{"compound": "beta-Ti", "method": "PBE+SOC", "average volume per atom [Å^3/atom]": 17, "expt.": "volume = 17.68 Å³/atom (298 K, diffraction)"}
{"compound": "ZnNS3", "space_group": "C2/m", "method": "vdW-DF-cx", "remark": "doubtful", "D(E) averaged from about 0.2 eV below to about 0.2 eV above EF [states/eV per atom]": 0.146}
{"compound": "CoNiSi2", "space_group": "Pmn21", "system": "+2% biaxial strain in the (100) plane", "method": "GGA-PBE", "longest Co–neighbour distance in the first coordination sphere [Å]": 2.757, "relative change in the (100) interplanar spacing [%]": -3.389}
{"compound": "V6AlSb", "space_group": "Pm-3", "method": "GGA-PBE", "remark": "doubtful", "mean nearest-neighbour (NN) spacing [Å]": 2.415}
{"compound": "Sb", "space_group": "Pm-3m", "system": "started as Pm-3m", "method": "DFT-LDA", "remark": "doubtful: it includes the strain energy of another functional's geometry", "structural energy difference relative to the R-3m form [meV/atom]": 0.01}
{"compound": "NiPt", "space_group": "R-3m", "system": "-1.2% uniaxial strain along [0001]", "method": "GGA-PBEsol", "average volume per atom [Å^3/atom]": 13}
{"compound": "ordered AlP0.25As0.75", "space_group": "Pmm2", "method": "MACE-MPA-0 (machine-learned potential)", "average volume per atom [Å^3/atom]": 23}
{"compound": "Al3PAs2", "space_group": "P6_3mc", "method": "GFN1-xTB (tight binding)", "K0 [GPa]": 68}
{"compound": "Sr2N", "space_group": "R-3m", "system": "in the Ca2N lattice", "method": "LAK", "D(E) averaged from about 0.2 eV below to about 0.2 eV above EF [states/eV per atom]": 0.322, "average Fermi velocity [10⁵ m/s]": 4.578}
{"compound": "ordered In0.25Al0.75Sb", "space_group": "Pmm2", "system": "(100) biaxial strain, ε = -1.5%", "method": "GGA-PBE", "longest In–neighbour distance in the first coordination sphere [Å]": 2.825, "relative change in the (100) interplanar spacing [%]": 0.980}
{"compound": "Nb2Zr2TiN5", "space_group": "R-3m", "system": "in the Hf2Zr2TiN5 lattice", "method": "GGA-PBEsol", "remark": "doubtful: the k-mesh, or the interpolation on it, may be too coarse", "D(E) averaged from about 0.2 eV below to about 0.2 eV above EF [states/eV per atom]": 0.384}
{"compound": "Ga3PAs2", "space_group": "I-4m2", "method": "GGA-PBE", "frequency of the lowest Γ-point optical mode (negative values denote imaginary frequencies) [cm⁻¹]": 71.89}